DFT results

Calculations on rhombohedral TaMoSi₂ (tantalum molybdenum silicide) (R3̄m) with PBEsol yield a volume of 15.9 Å³/atom.
With r2SCAN+D3(BJ), we obtain for rhombohedral Sb₂Se₂Te (R3̄m) (-2% [0001] uniaxial strain) a volume of 28.4 Å³/atom. Measurements on unstrained Sb2Se2Te (R3m) find a volume of 28.79 Å³/atom (diffraction).
With HISS, we obtain for hexagonal ScRhGe (scandium rhodium germanide) (P6̄2m) (+0.8% [112̄0] uniaxial strain) a volume of 16.2 Å³/atom.
With PBEsol, we obtain for Nb5Cu (P4/mmm) a volume of 16.5 Å³/atom.
With r²SCAN, we obtain for monoclinic intermetallic Fe₂Pt₃Ni₃ (Cm) a volume of 13.0 Å³/atom.
Calculations on orthorhombic Ag₂UO₄ (silver uranium oxide) (Cmmm) with MACE-MPA-0 (machine-learned potential) yield a volume of 17.6 Å³/atom.
Calculations on α-PbO2-type SnO2 (Pbcn) (-1.5% biaxial strain in the (100) plane) with SOGGA yield a volume of 11.8 Å³/atom. In experiments on unstrained SnO2 (P42/mnm), the volume is 11.91 Å³/atom (diffraction).
Calculations on RbK2P (Fm-3m) with r²SCAN yield a volume of 31.8 Å³/atom.
Calculations on A15 niobium-three-tin (+0.8% [001] uniaxial strain) with PBEsol yield a volume of 18.2 Å³/atom. Experiment gives unstrained Nb3Sn (Pm-3n) a volume of 18.42 Å³/atom (diffraction).
Calculations on Sc4SeTe2 (R-3m) with r²SCAN yield a volume of 24.6 Å³/atom.
With r2SCAN+rVV10, we obtain for hexagonal WSe₂ (tungsten(IV) selenide) (P6̄m2) a volume of 21.3 Å³/atom. Measurements on WSe2 (P63/mmc) find a volume of 20.26 Å³/atom (diffraction).
With LDA, we obtain for orthorhombic intermetallic Ca₂Zn₄AlSn₃ (C222) a volume of 20.8 Å³/atom.
Calculations on CdAl2O4 (P-42m) with TM yield a volume of 13.1 Å³/atom.
Calculations on monoclinic Mg₂Cd₃ZnSe₆ (magnesium cadmium zinc selenide) (P2/m) with SevenNet-0 (machine-learned potential) yield a volume of 23.1 Å³/atom.
With PBEsol, we obtain for cubic Y₃ZrO (yttrium zirconium oxide) (Pm3̄m) a volume of 21.7 Å³/atom.
With MACE-MPA-0 (machine-learned potential), we obtain for tetragonal intermetallic Au₄Cu (I4/mmm) a volume of 16.9 Å³/atom.
Calculations on cubic Mg₃Zn₃P₄ (magnesium zinc phosphide) (P4̄3m) with PBEsol yield a volume of 19.1 Å³/atom.
Calculations on hexagonal PtGe (platinum monogermanide) (P6₃/mmc) with r²SCAN yield a volume of 17.1 Å³/atom. Experimentally, PtGe (Pnma) has a volume of 16.08 Å³/atom (diffraction).
Calculations on L21 ZrCo₂Al with PBEsol yield a volume of 13.5 Å³/atom.
With LDA, we obtain for Cl (Pbca) (at 6 GPa) a volume of 18.5 Å³/atom. Measurements on Cl (Cmce) at ambient pressure find a volume of 28.35 Å³/atom (100 K, diffraction).
With LDA, we obtain for trigonal intermetallic MgYRh₂Sn₂ (P3̄m1) a volume of 19.0 Å³/atom.
With AM05, we obtain for W3Au (Pm-3n) (+1.6% uniaxial strain along [111]) a volume of 15.8 Å³/atom.
With PBEsol, we obtain for orthorhombic ZrO₂ (zirconium(IV) oxide) (Pnma) (under an applied pressure of 3 GPa) a volume of 20.5 Å³/atom. As measured, ZrO2 (P21/c) at ambient pressure has a volume of 11.72 Å³/atom (diffraction).
Calculations on cubic intermetallic AuCu (Pm3̄m) (biaxial ε∥ = -1.2%, (001) plane) with CHGNet 0.3.0 (machine-learned potential) yield a volume of 14.9 Å³/atom. Measurements on unstrained AuCu (P4/mmm) find a volume of 14.39 Å³/atom (diffraction).
With PET-OMAD-S (machine-learned potential), we obtain for monoclinic In₂Ga₂STe₅ (Cm) a volume of 31.0 Å³/atom.
With OFR2, we obtain for rhombohedral MgSc₂SiSe₆ (R3̄) a volume of 22.2 Å³/atom.
With PBEsol, we obtain for orthorhombic intermetallic CdSnBi₂ (Pmmn) a volume of 28.5 Å³/atom.
With PET-MAD-S 1.6 (machine-learned potential), we obtain for orthorhombic intermetallic Cu₇PtAu (Imm2) a volume of 12.7 Å³/atom.
Calculations on rhombohedral intermetallic Fe₃Ni₅ (R3̄m) (under an applied pressure of 5 GPa) with PBEsol yield a volume of 10.4 Å³/atom.
With PBEsol, we obtain for tetragonal Mn₂FeGaN (manganese iron gallium nitride) (P4/mmm) (remark: doubtful: it relaxed to a cell whose proportions differ from the given one's by over 8%) a volume of 10.3 Å³/atom.
Calculations on Au2In2S3Te (C2) with r²SCAN yield a volume of 26.8 Å³/atom.
With HSE06, we obtain for rhombohedral Sn₃PtS₇Te (R3m) (+3% [0001] uniaxial strain) a volume of 24.6 Å³/atom.